Calculated properties

When orthorhombic Ga2N5Sc2Y (space group Imm2) (in the YSc2In2N5 lattice) is calculated with LDA (remark: without LO-TO splitting), the top zone-centre optical mode is 605 cm^-1. When trigonal AlAsIn2Sb2 (space group P3m1) ((0001) plane strained biaxially by +2.4%, remaining dimensions unchanged) is calculated with GGA-PBEsol (remark: without LO-TO splitting), the top zone-centre optical mode is 331 cm^-1. When orthorhombic BrHgPSr (space group Pmm2) is calculated with MACE-MPA-0 (machine-learned potential) (remark: without LO-TO splitting), the top zone-centre optical mode is 320 cm^-1. When cubic AgLi3 (space group Fm-3m) (+2.4% (001) biaxial strain) is calculated with GGA-PBEsol (remark: without LO-TO splitting), the top zone-centre optical mode is 370 cm^-1. Experiment gives Si0.5Ge0.5 (diamond-type random alloy, Fd-3m) a highest zone-centre phonon of 490 cm⁻¹ (film, 300 K, Raman scattering). We ran GFN1-xTB (tight binding) on rhombohedral ordered Si0.5Ge0.5 (space group R-3m) (remark: without LO-TO splitting) and found that its top zone-centre optical mode is 390 cm^-1. We ran rigid-ion Morse (force field) on CaZn2O3 (space group C2) (remark: without LO-TO splitting) and found that its top zone-centre optical mode is 611 cm^-1. When NaCl-type InTe (-3.6% (001) biaxial strain) is calculated with r²SCAN (remark: without LO-TO splitting), the top zone-centre optical mode is 122 cm^-1. We ran SevenNet-l3i5 (machine-learned potential) on tetragonal InLiO (space group P4/mmm) (remark: without LO-TO splitting) and found that its top zone-centre optical mode is 395 cm^-1. We ran PET-MAD-S 1.6 (machine-learned potential) on BaSnN3 (space group Pm-3m) (at 6 GPa) (remark: without LO-TO splitting) and found that its top zone-centre optical mode is 714 cm^-1. We ran GGA-PBE on orthorhombic SiTi (space group Cmmm) (remark: without LO-TO splitting) and found that its top zone-centre optical mode is 351 cm^-1. We ran GGA-PBEsol on Al2NP (space group P3m1) (remark: without LO-TO splitting) and found that its top zone-centre optical mode is 645 cm^-1. We ran GGA-PBE on InPb2BiO6 (space group Fm-3m) (remark: without LO-TO splitting) and found that its top zone-centre optical mode is 687 cm^-1. We ran PET-OMat-S+D3(BJ) (machine-learned potential) on a nanosheet of BiSbSe2Te (remark: without LO-TO splitting) and found that its top zone-centre optical mode is 193 cm^-1. When MgTe (phase not stated) is measured, the zone-centre TO phonon is 235 cm⁻¹ (300 K, Raman spectroscopy). When B3 MgTe is calculated with PET-MAD-S 1.6 (machine-learned potential) (remark: without LO-TO splitting), the top zone-centre optical mode is 239 cm^-1. Experimentally, SeSr (Fm-3m) has a zone-centre TO phonon of 141 cm⁻¹. We ran GGA-PBE on rocksalt SeSr (space group Fm-3m) (remark: without LO-TO splitting) and found that its top zone-centre optical mode is 126 cm^-1. We ran PET-OMat-S+D3(BJ) (machine-learned potential) on a nanosheet of Hf2S3Se3Ti (remark: without LO-TO splitting) and found that its top zone-centre optical mode is 327 cm^-1. We ran optB88-vdW on tetragonal BiBrO (space group P4/nmm) (remark: without LO-TO splitting) and found that its top zone-centre optical mode is 410 cm^-1. We ran GGA-PBEsol on monoclinic ordered RuGe0.5Si0.5 (space group P21) (+1.5% (001) biaxial strain) (remark: without LO-TO splitting) and found that its top zone-centre optical mode is 420 cm^-1. When trigonal Au3RbSe2 (space group P-3m1) is calculated with PET-OMAD-S (machine-learned potential) (remark: without LO-TO splitting), the top zone-centre optical mode is 248 cm^-1. We ran PET-OMAD-S (machine-learned potential) on monoclinic ordered Al1.5Ga0.5O3 (space group Cm) (remark: without LO-TO splitting) and found that its top zone-centre optical mode is 794 cm^-1. Measurements on GaP (zinc blende, F-43m) find a highest zone-centre phonon of 367 cm⁻¹ (Raman spectroscopy). When hexagonal GaP is calculated with GGA-PBE (remark: without LO-TO splitting), the top zone-centre optical mode is 354 cm^-1. In the lab, BaO3Ti (Amm2) shows a highest zone-centre phonon of 532 cm⁻¹ (Raman scattering). We ran rigid-ion Morse (force field) on orthorhombic perovskite BaO3Ti (remark: doubtful; without LO-TO splitting) and found that its top zone-centre optical mode is 643 cm^-1. When orthorhombic HfNbSi4 (space group F222) is calculated with PET-OMat-S (machine-learned potential) (remark: without LO-TO splitting), the top zone-centre optical mode is 386 cm^-1. We ran GGA-PBE on hexagonal close-packed Ta (remark: without LO-TO splitting) and found that its top zone-centre optical mode is 185 cm^-1. When TiNbN2 (space group P2/m) is calculated with PET-OMat-S (machine-learned potential) (remark: without LO-TO splitting), the top zone-centre optical mode is 572 cm^-1. Experiment gives unstrained CaO4S (Cmcm) a highest zone-centre phonon of 1160 cm⁻¹ (Raman). When cubic CaO4S (space group F-43m) (uniaxial ε_[111] = +2%, ε⊥ = 0) is calculated with GGA-PBE (remark: without LO-TO splitting), the top zone-centre optical mode is 1045 cm^-1. When ZrMoSiGe (space group P4/mmm) is calculated with PET-OMAD-S (machine-learned potential) (remark: without LO-TO splitting), the top zone-centre optical mode is 323 cm^-1. As measured, NiO (Fm-3m) has a highest zone-centre phonon of 399 cm⁻¹ (at room temperature, by infrared reflectivity, on a single crystal). We ran r²SCAN on NiO (space group Fm-3m) (at 20 GPa) (remark: doubtful; without LO-TO splitting) and found that its top zone-centre optical mode is 482 cm^-1. In the lab, AlN (F-43m) shows a highest zone-centre phonon of 646 cm⁻¹ (film, infrared spectroscopic ellipsometry). When B1 AlN (-3% (001) biaxial strain) is calculated with GGA-PBE (remark: without LO-TO splitting), the top zone-centre optical mode is 565 cm^-1. We ran MACE-MPA-0 (machine-learned potential) on trigonal CHfN2Nb2 (space group P3m1) (remark: without LO-TO splitting) and found that its top zone-centre optical mode is 569 cm^-1. When trigonal Ga2NP (space group P3m1) (+2.4% axial strain in the [0001] direction) is calculated with GGA-PBEsol (remark: without LO-TO splitting), the top zone-centre optical mode is 541 cm^-1. We ran SevenNet-l3i5 (machine-learned potential) on monoclinic AgCs4F5 (space group C2/m) (remark: without LO-TO splitting) and found that its top zone-centre optical mode is 421 cm^-1.